Calculated properties

We ran PBE0@PBE on WTeO6 [No. 65] ((100) in-plane biaxial strain of -1.6%) and found that its theoretical band-gap energy is 3.83 eV. We ran DFT-HSE06 on delafossite CuMnO2 [No. 166] and found that its theoretical band-gap energy is 0.00 eV. When Rb2KNbO4 [No. 121] is calculated with DFT-PBEsol, the theoretical band-gap energy is 3.31 eV. We ran DFT-PBEsol on Ga2Al5P4As3 [No. 160] and found that its theoretical band-gap energy is 1.09 eV. We ran r²SCANh on KYO2 [No. 194] (under an applied pressure of 10 GPa) and found that its theoretical band-gap energy is 5.61 eV. When Sr2CaGa2As4 [No. 12] is calculated with HSE12s, the theoretical band-gap energy is 0.38 eV. When CuIr7 [No. 225] (ε_biax = -3% in the (001) plane, all other strains zero) is calculated with DFT-r2SCAN, the theoretical band-gap energy is 0.00 eV. We ran PBE0 on Pb7SnS6Se2 [No. 10] ((100) in-plane biaxial strain of +3%) and found that its theoretical band-gap energy is 1.09 eV. We ran DFT-HSE06 on Au4ZnCdO8 [No. 216] (remark: doubtful: the cells may be in different spin or electronic states, so their differences needn't come from the stated change) and found that its theoretical band-gap energy is 0.00 eV. When MnCo3Al2Ga2 [No. 123] (P4/mmm-type order, 8% pairs of dissimilar atoms) is calculated with PBEsol+DMFT, the theoretical band-gap energy is 0.00 eV. We ran DFT (LDA) on Rb2Si2Se5 [C2/c] and found that its theoretical band-gap energy is 2.16 eV. When PdN2F14 [No. 87] is calculated with DD-RSH-CAM, the theoretical band-gap energy is 9.64 eV. We ran DFT-HSE06 on B7NP6 [No. 160] and found that its theoretical band-gap energy is 1.72 eV. When LiLa2O3H [No. 71] is calculated with DFT (LDA), the theoretical band-gap energy is 1.77 eV. When HfZrAl4 [No. 216] is calculated with DFT-HSE06, the theoretical band-gap energy is 0.00 eV. We ran HSEsol on ZrCd2Sb [I-4m2] (on the lattice of ZrZn2Sb) and found that its theoretical band-gap energy is 0.00 eV. We ran DFT (LDA) on Sc3Pd4Zn2 [C2/m] and found that its theoretical band-gap energy is 0.00 eV. We ran SOGGA11 on SnGe4Se5 [No. 71] (uniaxial strain ε = -2% along [001]) and found that its theoretical band-gap energy is 0.00 eV. We ran sX-LDA on W2MoSe6 [P-6m2] (-1.5% biaxial strain in the (0001) plane) and found that its theoretical band-gap energy is 1.30 eV. We ran vdW-DF-cx on IrWO4 [No. 109] (uniaxial strain ε = -0.8% along [100]) and found that its theoretical band-gap energy is 0.00 eV. We ran HSE03 on FeCo9Pd2 [No. 156] and found that its theoretical band-gap energy is 0.00 eV. We ran rVV10 on CH7Ga3O [No. 2] and found that its theoretical band-gap energy is 2.62 eV. When Ti2TaC [No. 194] (under an applied pressure of 5 GPa) is calculated with DFT-r2SCAN, the theoretical band-gap energy is 0.00 eV. We ran DFT-HSE06 on WTi3O8 [No. 71] ((001) in-plane biaxial strain of +2.4%) and found that its theoretical band-gap energy is 0.00 eV. Experiment gives unstrained ZrTiO4 (alloy, Pbcn) a band gap of 3.65 eV (diffuse reflectance at room temperature). When ZrTiO4 [No. 47] (uniaxial ε_[010] = +2.4%, ε⊥ = 0) is calculated with DFT-PBEsol, the theoretical band-gap energy is 1.88 eV. We ran M05-2X on GdCN2F [No. 63] (using the LaCN2F cell parameters) and found that its theoretical band-gap energy is 6.82 eV. When C11H17NO3 [No. 1] is calculated with HISS, the theoretical band-gap energy is 6.36 eV. When TiNb2Mn3 [No. 123] (uniaxial strain ε = +3.6% along [001]) is calculated with LDA+SOC, the theoretical band-gap energy is 0.00 eV. We ran DFT-HSE06 on MoGe [Pnma] and found that its theoretical band-gap energy is 0.00 eV. When RaAgSCl [No. 129] is calculated with DFT-PBEsol, the theoretical band-gap energy is 1.41 eV. We ran HSE12 on ZrMoNi2Si4 [No. 99] and found that its theoretical band-gap energy is 0.00 eV. When Li2CdSiS2Te2 [No. 5] (using the Li2ZnSiS2Te2 cell parameters) is calculated with DFT-HSE06, the theoretical band-gap energy is 2.95 eV.